DFT results

[GGA-PBE] WCrB8 (space group C2/m), +1.2% biaxial strain in the (001) plane: lattice parameter along the a axis = 7.564 Å, lattice parameter b = 2.961 Å, lattice parameter c = 7.408 Å, mass density = 6.522 g/cm3, average nearest-neighbour interatomic distance = 1.848 Å, minimum first-shell distance around B = 1.759 Å
[rev-vdW-DF2] ordered Ta₀.₅Nb₀.₅P (space group Imm2), +1% biaxial strain in the (001) plane (remark: without LO-TO splitting): highest-frequency Γ mode without LO–TO splitting = 394 cm⁻¹
[GGA-PBEsol] cotunnite (PbCl2) (space group Pnma): cell volume per atom = 25.6 Å³ per atom [expt.: volume 25.91 Å³/atom (diffraction)]
[r²SCAN] 2H-CuInO2 (space group P63/mmc): formation energy from the elements = -1.33 eV atom⁻¹
[GGA-PBEsol] Cs₂AgYF₆ (space group Fm-3m): bulk modulus B_0 = 43 GPa
[GGA-PBE] NiAuMg₂ (space group P4/mmm), +1% biaxial strain in the (110) plane: lattice parameter along the a axis = 4.409 Å, lattice parameter c = 3.349 Å, mass density = 7.763 g/cm3, average nearest-neighbour interatomic distance = 2.768 Å, minimum first-shell distance around Mg = 2.768 Å, distance from Mg to its farthest first-shell neighbor = 3.349 Å
[GGA-PBEsol] Pb₃CdSSe₃ (space group R3m), +1% biaxial strain in the (0001) plane: lattice parameter along the a axis = 4.244 Å, lattice parameter c = 40.53 Å, mass density = 7.904 g/cm3, average nearest-neighbour interatomic distance = 2.940 Å, minimum first-shell distance around Cd = 2.861 Å, distance from Cd to its farthest first-shell neighbor = 2.861 Å
[GGA-PBE] Ta2W2MoN5 (space group C2), at 4 GPa: calculated band gap E_g = 0.00 eV